{"compound": "BN", "space_group": "F-43m", "system": "Cl substituting for N, 1 in 16", "method": "HSE06 hybrid DFT", "calculated maximum bandgap in the neighbourhood of the Fermi energy [eV]": 3.388, "calculated E_LUMO − E_HOMO [eV]": 0.000, "measured": "undoped BN (zincblende, F-43m): band gap 6.2 eV (298 K)"}
{"compound": "SrMnTeO6", "space_group": "P312", "system": "Kr_i[0] defect, 27-atom cell", "method": "GW (G₀W₀@r2SCAN)", "calculated maximum bandgap in the neighbourhood of the Fermi energy [eV]": 3.728, "calculated E_LUMO − E_HOMO [eV]": 3.728}
{"compound": "calcium fluoride", "space_group": "Fm-3m", "method": "PBEsol0", "calculated maximum bandgap in the neighbourhood of the Fermi energy [eV]": 10.03, "calculated E_LUMO − E_HOMO [eV]": 10.03, "measured": "band gap 12.1 eV (bulk)"}
{"compound": "monoclinic arsenic telluride", "method": "HSE06 hybrid DFT", "calculated maximum bandgap in the neighbourhood of the Fermi energy [eV]": 0.768, "calculated E_LUMO − E_HOMO [eV]": 0.768, "measured": "band gap 1.0 eV (monoclinic, 0 K)"}
{"compound": "BaSiF6", "space_group": "Fm-3m", "system": "neutral Ba vacancy, 32-atom cell", "method": "DFT (PBEsol)", "calculated maximum bandgap in the neighbourhood of the Fermi energy [eV]": 7.201, "calculated E_LUMO − E_HOMO [eV]": 0.000}
{"compound": "RuSi4P4", "space_group": "P1", "method": "DFT (PBEsol)", "calculated maximum bandgap in the neighbourhood of the Fermi energy [eV]": 1.388, "calculated E_LUMO − E_HOMO [eV]": 1.388, "measured": "band gap 1.9 eV (powder, diffuse reflectance)"}
{"compound": "Cd6Hg4Zn2SbSe11", "space_group": "Cm", "method": "HSE06 hybrid DFT", "calculated maximum bandgap in the neighbourhood of the Fermi energy [eV]": 0.340, "calculated E_LUMO − E_HOMO [eV]": 0.000}
{"compound": "3R-CuCNS", "system": "Al_Cu defect, 1 in 8", "method": "DFT (PBEsol)", "calculated maximum bandgap in the neighbourhood of the Fermi energy [eV]": 0.810, "calculated E_LUMO − E_HOMO [eV]": 0.810, "measured": "CuCNS (β, R3m): optical gap 3.6 eV (p-type, absorption edge at 345 nm, diffuse reflectance)"}
{"compound": "boron carbide", "space_group": "Cm", "system": "Ge_C defect (site 1 of 3), 1 in 12", "method": "GAM", "calculated maximum bandgap in the neighbourhood of the Fermi energy [eV]": 3.192, "calculated E_LUMO − E_HOMO [eV]": 3.192, "measured": "undoped B4C (icosahedral, R-3m): band gap 2.0 eV"}
{"compound": "Y3ScO6", "space_group": "R-3", "method": "DFT-LDA", "calculated maximum bandgap in the neighbourhood of the Fermi energy [eV]": 4.548, "calculated E_LUMO − E_HOMO [eV]": 4.548}
{"compound": "NaAlP2Se6", "system": "As_P defect in a sheet, 25% As", "method": "HISS", "calculated maximum bandgap in the neighbourhood of the Fermi energy [eV]": 3.449, "calculated E_LUMO − E_HOMO [eV]": 3.449}
{"compound": "SrSc2TiO6", "space_group": "Pmn21", "method": "r2SCAN+D3(BJ)-ATM", "calculated maximum bandgap in the neighbourhood of the Fermi energy [eV]": 3.626, "calculated E_LUMO − E_HOMO [eV]": 3.626}